Simulation summary

Experiment gives unstrained ScS (Fm-3m) a band gap of 0 eV (metallic, no gap). According to HSEsol, rock salt scandium monosulfide [Fm-3m] (uniaxially strained by +3.6% along [110], zero transverse strain) has a calculated energy band gap of 0.00 eV. According to LAK, YInO2S [P4mm] has a calculated energy band gap of 2.82 eV. At the rVV10 level, SO2 (sulphur dioxide) [Pmc21] shows a calculated energy band gap of 3.89 eV. Experiment gives ZnS (zincblende, F-43m) a band gap of 3.68 eV (300 K). At the optB88-vdW level, ZnS (zinc sulphide) [P3m1] shows a calculated energy band gap of 2.07 eV. According to HSE06, RbCdPO4 [I-4] has a calculated energy band gap of 4.98 eV. Experiment gives V2CGe (MAX phase, P63/mmc) at ambient pressure a band gap of 0 eV (a metal, no gap). According to WC, V2CGe [P63/mmc] (at 3 GPa) has a calculated energy band gap of 0.00 eV. According to HSE06, BaSrNb2O6 [Fm-3m] (at 2.5 GPa) has a calculated energy band gap of 0.00 eV. Measurements on PbS0.5Se0.5 (alloy, Fm-3m) at ambient pressure find a band gap of 0.33 eV (300 K). According to r2SCAN, Pb2SSe [I41/amd] (at 3 GPa) has a calculated energy band gap of 0.48 eV. According to r2SCAN, Mg2LaY3 [P4/mmm] has a calculated energy band gap of 0.00 eV. According to HSE06, MgHfIr2 [Fm-3m] (in the unit cell of MgTiIr2) has a calculated energy band gap of 0.00 eV. According to evGW0@r2SCAN, Li6Br2ICl3 [P1] has a calculated energy band gap of 7.66 eV. At the r2SCAN level, Au2ZnGe [Fm-3m] shows a calculated energy band gap of 0.00 eV. According to r2SCAN+D3(BJ), AsSeCl [C2/m] has a calculated energy band gap of 1.17 eV. Experimentally, unstrained SnO2 (P42/mnm) has a band gap of 3.6 eV (bulk). At the LC-ωPBE level, tetragonal rutile stannic oxide (ε_biax = +1% in the (100) plane) shows a calculated energy band gap of 8.30 eV. According to PBE0, In3Al2PSb4 [R3m] (+3% biaxial strain in the (0001) plane, other dimensions held) has a calculated energy band gap of 0.67 eV. At the HSE06 level, MgLaAgP2 [P3m1] shows a calculated energy band gap of 1.28 eV.